Simulation summary

cubic zirconium oxysulfide / DFT-LDA / hole conductivity effective mass (directional harmonic mean) 0.616 m_0
tetragonal ordered AlP0.25As0.75 in #121 / GGA-PBEsol / hole conductivity effective mass (directional harmonic mean) 0.259 m_0 / Voigt–Reuss–Hill shear modulus 40.90 GPa / isotropic Young's modulus in the Voigt–Reuss–Hill (VRH) scheme 104.0 GPa / elastic stiffness coefficient c11 112.6 GPa / elastic stiffness coefficient c12 57.32 GPa
trigonal As2CaZn2 in #164 / r²SCAN / hole conductivity effective mass (directional harmonic mean) 0.180 m_0
trigonal La2O2Se (lanthanum oxyselenide) in #164, +2.25% uniaxial strain along [0001] / BLYP / hole conductivity effective mass (directional harmonic mean) 0.993 m_0 / strain-induced change in total energy 3.692 meV per atom / tension-positive uniaxial stress 2.435 GPa
rock-salt calcium selenide, at 4 GPa / PBEsol+D3 / hole conductivity effective mass (directional harmonic mean) 0.350 m_0
cubic boron arsenide in #216, +3% biaxial strain in the (001) plane, other dimensions held / SCAN / hole conductivity effective mass (directional harmonic mean) 0.216 m_0 / strain-induced change in total energy 25.09 meV per atom / average of the two in-plane principal stresses (tension taken as positive) 9.587 GPa
Ga2YN3 in I-4m2 / GGA-PBEsol / hole conductivity effective mass (directional harmonic mean) 0.895 m_0
AgAlO2 in P63/mmc / GGA-PBEsol (remark: doubtful) / hole conductivity effective mass (directional harmonic mean) 3.496 m_0
2H-zinc sulfide / PBEsol+D3(BJ) / hole conductivity effective mass (directional harmonic mean) 0.432 m_0 [expt.: hole mass 1.4 m_e (along c, top)]
tetragonal ordered In0.25Al0.75P in #121 / DFT-LDA / hole conductivity effective mass (directional harmonic mean) 0.311 m_0
B1 lithium chloride / GGA-PBE / hole conductivity effective mass (directional harmonic mean) 1.186 m_0 / Voigt–Reuss–Hill shear modulus 20.57 GPa / isotropic Young's modulus in the Voigt–Reuss–Hill (VRH) scheme 50.82 GPa / elastic stiffness coefficient c11 52.45 GPa / elastic stiffness coefficient c12 21.82 GPa [expt.: shear modulus 19.3 GPa, Young's modulus 47.97 GPa (NaCl structure, polycrystal, 298 K, Voigt-Reuss-Hill average of single-crystal constants, from single-crystal elastic constants), C11 49.27 GPa (single crystal, 295 K), C12 23.1 GPa (single crystal, 295 K)]
C in Fd-3m, -1.6% biaxial strain in the (001) plane / r²SCAN / hole conductivity effective mass (directional harmonic mean) 0.313 m_0 / strain-induced change in total energy 12.08 meV per atom / average of the two in-plane principal stresses (tension taken as positive) -20.51 GPa [expt.: unstrained C (diamond, Fd-3m): hole mass 0.75 m_e (298 K)]
rock-salt sodium fluoride in #225, -3% uniaxial strain along [110] / GGA-PBE / hole conductivity effective mass (directional harmonic mean) 2.422 m_0 / strain-induced change in total energy 2.630 meV per atom / tension-positive uniaxial stress -2.212 GPa
Ruddlesden-Popper barium orthostannate, +1.6% uniaxial strain along [001], other dimensions held / GGA-PBEsol (remark: doubtful) / hole conductivity effective mass (directional harmonic mean) 1.817 m_0
3C-silicon carbide, -2.4% uniaxial strain along [110], other dimensions held / PBE+D3(BJ) / hole conductivity effective mass (directional harmonic mean) 0.516 m_0 / strain-induced change in total energy 10.17 meV per atom / tension-positive uniaxial stress -13.17 GPa [expt.: unstrained SiC (3C, F-43m): hole mass 0.45 m_e]
rhombohedral RbICl2 (rubidium dichloroiodide) in #166 / GGA-PBEsol / hole conductivity effective mass (directional harmonic mean) 1.246 m_0 / Voigt–Reuss–Hill shear modulus 4.94 GPa / isotropic Young's modulus in the Voigt–Reuss–Hill (VRH) scheme 13.00 GPa / elastic stiffness coefficient c11 19.25 GPa / elastic stiffness coefficient c12 10.64 GPa
GaAlN2 in P3m1 / PBE+D3 / hole conductivity effective mass (directional harmonic mean) 0.647 m_0
CaO (calcium oxide) / DFT-LDA / hole conductivity effective mass (directional harmonic mean) 0.797 m_0 / Voigt–Reuss–Hill shear modulus 88.51 GPa / isotropic Young's modulus in the Voigt–Reuss–Hill (VRH) scheme 216.4 GPa / elastic stiffness coefficient c11 264.1 GPa / elastic stiffness coefficient c12 62.89 GPa [expt.: shear modulus 81.12 GPa (rock salt, 298 K, Hill average of single-crystal constants, pulse ultrasonics), Young's modulus 181 GPa (polycrystal, 273 K), C11 223 GPa (NaCl type, single crystal, 298 K), C12 57.81 GPa (rock salt, 298 K, sound velocities)]
GeSiC2 in P-4m2, +0.5% uniaxial strain along [001] / GGA-PBEsol / hole conductivity effective mass (directional harmonic mean) 0.407 m_0 / Voigt–Reuss–Hill shear modulus 166.9 GPa / isotropic Young's modulus in the Voigt–Reuss–Hill (VRH) scheme 392.7 GPa / elastic stiffness coefficient c11 460.4 GPa / elastic stiffness coefficient c12 24.88 GPa
tetragonal Al2AsGaP2 in #119 / GGA-PBEsol / hole conductivity effective mass (directional harmonic mean) 0.257 m_0 / Voigt–Reuss–Hill shear modulus 45.39 GPa / isotropic Young's modulus in the Voigt–Reuss–Hill (VRH) scheme 114.7 GPa / elastic stiffness coefficient c11 150.8 GPa / elastic stiffness coefficient c12 31.90 GPa
tetragonal ordered Sc0.5In0.5N in #115, -1% biaxial strain in the (001) plane / optB88-vdW / hole conductivity effective mass (directional harmonic mean) 1.053 m_0
InP (indium phosphide), -2.25% uniaxial strain along [001], other dimensions held / PBE+D3 / hole conductivity effective mass (directional harmonic mean) 0.132 m_0 / strain-induced change in total energy 3.651 meV per atom / tension-positive uniaxial stress -2.023 GPa [expt.: unstrained InP (F-43m): hole mass 0.4 m_e (298 K)]
rutile germanium dioxide in #136, at 8 GPa / GGA-PBEsol / hole conductivity effective mass (directional harmonic mean) 1.224 m_0 / Voigt–Reuss–Hill shear modulus 138.7 GPa / isotropic Young's modulus in the Voigt–Reuss–Hill (VRH) scheme 355.8 GPa / elastic stiffness coefficient c11 337.3 GPa / elastic stiffness coefficient c12 230.4 GPa [expt.: GeO2 (P42/mnm) at ambient pressure: C11 337.2 GPa (single crystal, ultrasonics), C12 188.2 GPa (single crystal, ultrasonics); GeO2 (tetragonal, P42/mnm) at ambient pressure: shear modulus 150 GPa, Young's modulus 378 GPa]
tetragonal ordered Mg0.5Zn0.5O in #123, +4.5% shear strain between [001] and [100] / GGA-PBEsol (remark: doubtful) / hole conductivity effective mass (directional harmonic mean) 0.743 m_0